Computed values

AsInO₃ (Pna2₁, orthorhombic) was studied in r2SCAN, where its static dielectric constant ε0 equals 12.
Zn₃GeN (Pm3̄m, cubic) was studied in PET-MAD-S 1.6 (machine-learned potential), where its enthalpy of formation equals 0.4 eV per atom.
YInSe₂ (R3m, rhombohedral) was studied in rVV10 (remark: without LO-TO splitting), where its maximum zone-center phonon frequency (no LO-TO splitting) equals 189 cm^-1.
SrBeSi₂As₄ (I4̄, tetragonal) was studied in B1WC, where its calculated minimum vertical band gap equals 0.736 eV.
Within r²SCAN-L, Ta3AuZn2 (P4/mmm) is found to have a cell volume per atom of 16 A^3/atom.
CdGa2SiO6 (P-3m1) was studied in r²SCAN+D3(BJ), where its harmonic average of the effective mass of holes over crystal directions equals 1.297 m₀.
Within LDA, Li2TlAsBr6 (R-3) is found to have a harmonic average of the effective mass of holes over crystal directions of 0.426 m₀.
HfCu₄Pt (F4̄3m, cubic) was studied in SevenNet-l3i5 (machine-learned potential) (remark: without LO-TO splitting), where its maximum zone-center phonon frequency (no LO-TO splitting) equals 321 cm^-1.
wolframite-type ScTaO4 (P2/c) was studied in DD-RSH-CAM+SOC, where its calculated Eg equals 7.1 eV.
Within r2SCAN, HfV₂C₂ (R3̄m, rhombohedral) (remark: without LO-TO splitting) is found to have a maximum zone-center phonon frequency (no LO-TO splitting) of 625 cm^-1.
yttrium sesquioxide (Pbcn, orthorhombic) was studied in PBEsol, where its cell volume per atom equals 14 A^3/atom. Measurements on Y2O3 (Ia-3) find a volume of 14.81 Å³/atom (diffraction).
Within r2SCAN, Ca₃InO (Pm3̄m, cubic) is found to have a lowest zone-center optical phonon frequency (negative if imaginary) of 111.1 cm^-1.
Na₃BiSb₂Te₆ (C2/m, monoclinic) was studied in TASK, where its electron effective mass equals 0.20 m₀.
Within HSE12s, Eu₂Cu₂In (Immm, orthorhombic) is found to have a calculated Eg of 0.0 eV.
Ba₂CrNbO₆ (Fm3̄m, cubic) was studied in HSE06 (remark: not the ground state), where its harmonic average of the effective mass of holes over crystal directions equals 2.897 m₀ and its highest spin moment of any atom equals 2.604 μB.
Within r2SCAN, TiFe2Co2Au (Imm2) (+1% biaxial strain in the (001) plane) (remark: doubtful) is found to have a maximum first-shell bond length around iron of 2.460 Å and a strain component in the direction normal to (001) of -0.928 %.